Simulation summary

[PBE] Cd2ZnS3 [Imm2], at 3 GPa: lattice parameter a = 3.989 Å, b-axis length = 12.05 Å, unit-cell edge length c = 5.711 Å, ρ_calc = 4.675 g/cm^3, nearest-neighbor distance averaged over all atoms = 2.394 Å, minimum first-shell distance around Zn = 2.322 Å
[PBEsol] γ-TaNO: lattice parameter a = 13.05 Å, b-axis length = 3.866 Å, unit-cell edge length c = 6.698 Å, ρ_calc = 8.697 g/cm^3, nearest-neighbor distance averaged over all atoms = 1.947 Å, angle between the a and c axes of the conventional cell = 107.6 deg; vs experiment: a = 12.931, b = 3.874, c = 6.698 Å (powder X-ray diffraction, on the paper's own axes)